As2In3P in C222, No. 21; GFN1-xTB (tight binding); bulk modulus: 58 GPa
Nb2O6Pb in R3, No. 146, +1.5% biaxial strain parallel to (0001); GLLB-SC (remark: doubtful); mean electron mass: 4.60 electron masses
CsFeS2 in Immm, No. 71, [010] axis strained by +1.5%, remaining dimensions unchanged; r2SCAN+rVV10; hole mass (harmonic mean over directions): 1.430 m_e; largest spin moment on one atom: 3.273 μB
Co3PtSi4 in R3, No. 146; GFN1-xTB (tight binding); elastic constant C44: 58.11 GPa
BaSi2 in P6/mmm, No. 191, at 0.5 GPa; PBE; density of states within about 0.2 eV of the Fermi level: 0.621 states/eV per atom
ordered Ga0.5Al0.5As0.5Sb0.5 in P3m1, No. 156, +2% biaxial strain parallel to (0001); MACE-MPA-0+D3(BJ) (machine-learned potential); volume: 26.3 Å³ per atom
BaCa2PbSe in P4/mmm, No. 123; WC; lowest optical phonon at the zone centre (negative if imaginary): -69.85 cm⁻¹
ordered TiPtS3.5Se0.5 in Cm, No. 8, at the lattice parameters of Sn2Pt2S7Se; PBE (remark: doubtful); hole mass (harmonic mean over directions): 1.313 m_e
ordered Ge0.5Si0.5O2 in C2, No. 5, [001] axis strained by -1.5%, remaining dimensions unchanged; LDA; hole mass (harmonic mean over directions): 4.196 m_e
Bi3SbTe6, 2D slab, ε_biax = -3% in plane; HSE06; electron affinity: 3.69 eV
Si4TaTi2W in Pmm2, No. 25, +1% biaxial strain parallel to (100); PBE; density of states within about 0.2 eV of the Fermi level: 0.479 states/eV per atom
rock-salt SeSn in Fm-3m, No. 225; PBE; energy of formation: -0.43 eV per atom [experiment: SeSn (Pnma): formation enthalpy = -94.1 kJ/mol (298 K)]
ordered Ta0.5Nb0.5N in Pmm2, No. 25; PET-OMAD-S (machine-learned potential); shear modulus (Hill average): 197.0 GPa; Young's modulus (Hill average): 486.7 GPa; Poisson's ratio (Hill average): 0.235; longitudinal speed of sound in a polycrystal: 6.956 km/s; transverse speed of sound in a polycrystal: 4.092 km/s; elastic Debye temperature: 613.7 K
ordered PdGe0.5Si0.5 in Pmn21, No. 31; PBEsol (remark: doubtful); density of states within about 0.2 eV of the Fermi level: 0.252 states/eV per atom
TiPd in Pmma, at 9 GPa; PBEsol; volume: 14.4 Å³ per atom [experiment: TiPd (Pm-3m) at ambient pressure: volume = 16.08 Å³/atom (diffraction)]
ordered In0.5Al0.5P in P3m1, No. 156; PBEsol; lattice constant a: 3.999 Å; lattice constant c: 6.585 Å; density: 3.710 g/cm³; mean distance to the nearest neighbour: 2.412 Å
MoFe2B4 in Immm, -1.5% uniaxial strain along [010], other dimensions held; r2SCAN; density of states within about 0.2 eV of the Fermi level: 0.389 states/eV per atom; spin polarisation near the Fermi level: -45.13 %; largest spin moment on one atom: 1.157 μB
Ge2BiGaTe5 in P3m1, +3% uniaxial strain along [1-100], other dimensions held; LDA; computed band gap: 0.00 eV
InO4SrV in I4mm, No. 107, at 7.5 GPa; WC (remark: doubtful: the cells may be in different spin or electronic states, so their differences needn't come from the stated change); net moment: 0.15 μB per atom
ordered Ge1.5Si1.5N4 in R3, No. 146; MACE-MPA-0 (machine-learned potential); volume: 10.7 Å³ per atom
ordered MgGe0.5Si0.5O3 in Cc, No. 9; r2SCAN; lattice constant a: 10.29 Å; lattice constant b: 8.823 Å; lattice constant c: 5.388 Å; density: 3.612 g/cm³; mean distance to the nearest neighbour: 1.740 Å; β of the conventional cell: 112.7 °
ZrTiGeSi3 in C2, +2% biaxial strain in the (001) plane; LDA; density of states within about 0.2 eV of the Fermi level: 0.350 states/eV per atom; energy relative to the unstrained cell: 10.85 meV/atom; mean in-plane stress, positive in tension: 5.827 GPa
CoCu2F6Ni in R-3, No. 148; PBE+U; lattice constant a: 5.429 Å; lattice constant c: 13.94 Å
CdCo3N in Pm-3m, No. 221, without spin polarization; PBE; density of states within about 0.4 eV of the Fermi level: 1.322 states/eV per atom